First-principles data

crystal	space group	system	method	remark	result	expt.
ordered Sn₀.₄Ge₀.₂Si₀.₄	P1	-	HSE06	-	calculated largest energy gap near the Fermi level 0.783 eV; calculated occupied-unoccupied gap 0.783 eV	-
Cr2MnZnF8	C2/m	-	SOGGA11-X	not the ground state	calculated largest energy gap near the Fermi level 5.234 eV; calculated occupied-unoccupied gap 5.234 eV; max. atomic spin moment ms 4.665 Bohr magnetons	-
KN₂O₂SF₅	P2₁/m	P substituting for N (2-fold site), 1-in-8 replacement	DD-RSH-CAM	-	calculated largest energy gap near the Fermi level 6.168 eV; calculated occupied-unoccupied gap 6.168 eV	-
Li₃SbO₄	P2/c	S substituting for O (6-fold site), dopant: S, 6.25%	MVS	-	calculated largest energy gap near the Fermi level 3.187 eV; calculated occupied-unoccupied gap 3.187 eV	-
stannite Cu2ZnSiTe4	I-42m	-	HISS	-	calculated largest energy gap near the Fermi level 1.509 eV; calculated occupied-unoccupied gap 1.509 eV	band gap = 1.47 eV (stannite, 300 K, direct)
InCs₂Cl₅	I4mm	neutral missing Cs atom, simulation box of 32 atoms	WC	-	calculated largest energy gap near the Fermi level 3.655 eV; calculated occupied-unoccupied gap 0.000 eV	-
SrBa₂B₂O₆	C2/m	-	RS-DDH	-	calculated largest energy gap near the Fermi level 6.606 eV; calculated occupied-unoccupied gap 6.606 eV	-
orthorhombic MgGeN₂	-	Cd substituting for Ge, 1-in-8 replacement	HSE06	-	calculated largest energy gap near the Fermi level 2.376 eV; calculated occupied-unoccupied gap 0.757 eV; net spin magnetic moment per cell 2 Bohr magnetons; max. atomic spin moment ms 0.426 Bohr magnetons	MgGeN2 (Pna21): band gap = 4.28 eV (film, optical transmittance)
Ca₈SrSb₆	R-3	-	HSE06	-	calculated largest energy gap near the Fermi level 1.098 eV; calculated occupied-unoccupied gap 1.098 eV	-
Si7C2Ge5	C2	Ga substituting for Si (site 2 of 4), 14.3% Ga	HSE06	doubtful: the cell may not be fully relaxed	calculated largest energy gap near the Fermi level 0.710 eV	-
KHS	Pmc2₁	P substituting for S (site 2 of 2), 1-in-8 replacement	evGW0@r2SCAN	doubtful	calculated largest energy gap near the Fermi level 4.051 eV	-
Co₅V₄Sb₅	I-4	Zr substituting for vanadium, 1-in-8 replacement	HSE06	-	calculated largest energy gap near the Fermi level 1.215 eV; calculated occupied-unoccupied gap 0.000 eV	-
CoHgC₄N₄S₄	C2	neutral Co self-interstitial, simulation box of 28 atoms	mBEEF	-	calculated largest energy gap near the Fermi level 1.022 eV; calculated occupied-unoccupied gap 1.022 eV	-
CsBC2F8	P21/m	-	CAM-B3LYP	-	calculated largest energy gap near the Fermi level 11.72 eV; calculated occupied-unoccupied gap 11.72 eV	-
ScIn2N3	P-3m1	-	mBEEF	-	calculated largest energy gap near the Fermi level 1.588 eV; calculated occupied-unoccupied gap 1.588 eV	-
BiSb5Te9	P3m1	Cd substituting for Bi, 1 in 4	HSE06+D3(BJ)	-	calculated largest energy gap near the Fermi level 0.517 eV; calculated occupied-unoccupied gap 0.000 eV	-